## ordered Ge0.25Si0.75 (space group P3m1), Si-site P (P_Si) (site 8 of 9), 1 of 27 replaced
PBEsol results
a: 3.867 Å
cell length c: 19.06 Å
⟨d⟩ from the doped site to its 4 NNs: 2.373 Å
ΔV/V (per-atom volumes): -0.182 %

## rutile germanium dioxide (space group P42/mnm), O-site Cl (Cl_O), 1 of 16 replaced
PBE results
a: 4.630 Å
cell length c: 2.976 Å
⟨d⟩ from the doped site to its 3 NNs: 2.310 Å
ΔV/V (per-atom volumes): 8.622 %

## cubic Laves phase Au2Na, Au-site Ag (Ag_Au), 1 of 16 replaced
PBE results
a: 7.940 Å
⟨d⟩ from the doped site to its 6 NNs: 2.801 Å
ΔV/V (per-atom volumes): 0.138 %

## ordered Mg0.5Zn0.5Se0.25Te0.75 (space group Pm), +2% biaxial strain in the (001) plane (hexagonal {0001})
PBEsol results
a: 7.508 Å
b lattice parameter: 4.413 Å
cell length c: 7.618 Å

## hafnium zirconium titanium nitride (HfZrTiN3) (space group P3m1), Hf-site W (W_Hf), 1 of 4 replaced
PBE results
a: 3.153 Å
cell length c: 7.692 Å
⟨d⟩ from the doped site to its 6 NNs: 2.241 Å
ΔV/V (per-atom volumes): -1.210 %

## intermetallic V6FeNi (space group Pm-3)
PBE results
a: 4.658 Å

## SnSi (space group Pmma)
PBEsol results
a: 4.243 Å
b lattice parameter: 4.162 Å
cell length c: 12.03 Å
ρ_calc: 4.589 g/cm³
average nearest-neighbor distance: 2.545 Å
shortest distance between non-H atoms: 2.426 Å

## strontium zinc sulfide (Sr2ZnS3) (space group Pnma)
PBE results
a: 8.536 Å
b lattice parameter: 4.094 Å
cell length c: 16.51 Å
ρ_calc: 3.878 g/cm³
average nearest-neighbor distance: 2.572 Å
average bond length from Sr to its 7 closest atoms: 3.086 Å
measured: a = 8.458, b = 4.069, c = 16.401 Å (powder, on the paper's own axes)

## potassium palladium oxide (KPd2O3) (space group R-3m), K-site Sr (Sr_K), 1 of 8 replaced
r2SCAN results
a: 6.149 Å
cell length c: 18.13 Å
⟨d⟩ from the doped site to its 6 NNs: 2.567 Å
ΔV/V (per-atom volumes): -0.647 %

## C6Si5Ti (space group P3m1), Si-site P (P_Si) (site 1 of 5), x_P = 20%
PBEsol results
a: 3.110 Å
cell length c: 15.31 Å
⟨d⟩ from the doped site to its 4 NNs: 1.859 Å
ΔV/V (per-atom volumes): -0.683 %

## ordered NiGe0.5Si0.5 (space group Pmn21)
PBEsol results
a: 3.357 Å
b lattice parameter: 5.259 Å
cell length c: 5.650 Å
ρ_calc: 7.263 g/cm³
average nearest-neighbor distance: 2.296 Å
shortest interatomic contact: 2.256 Å

## GaAlSb2 (space group R3m)
PBE results
a: 4.402 Å
cell length c: 21.55 Å

## Sc2SeTe2 (space group R-3m)
rev-vdW-DF2 results
a: 3.975 Å
cell length c: 29.55 Å
ρ_calc: 5.224 g/cm³
average nearest-neighbor distance: 2.828 Å
average spacing between adjacent layers: 9.850 Å

## ordered AlP0.25As0.5Sb0.25 (space group Pmm2), P-site Se (Se_P), 1 of 4 replaced
PBEsol results
a: 4.100 Å
b lattice parameter: 8.172 Å
cell length c: 5.688 Å
⟨d⟩ from the doped site to its 4 NNs: 2.556 Å
ΔV/V (per-atom volumes): 0.545 %

## ordered GaP0.5As0.5 (space group R3m), Ga-site In (In_Ga) (next to 4 As), 1 of 16 replaced
PBEsol results
a: 3.943 Å
cell length c: 38.63 Å
⟨d⟩ from the doped site to its 4 NNs: 2.554 Å
ΔV/V (per-atom volumes): 1.537 %

## t-tellurium
PBE results
a: 4.513 Å
cell length c: 5.957 Å
ρ_calc: 6.050 g/cm³
average nearest-neighbor distance: 2.892 Å
shortest interatomic contact: 2.892 Å
measured: a = 4.457, c = 5.927 Å (hexagonal), density = 6.24 g/cm³ (hexagonal-rhombohedral, 293 K)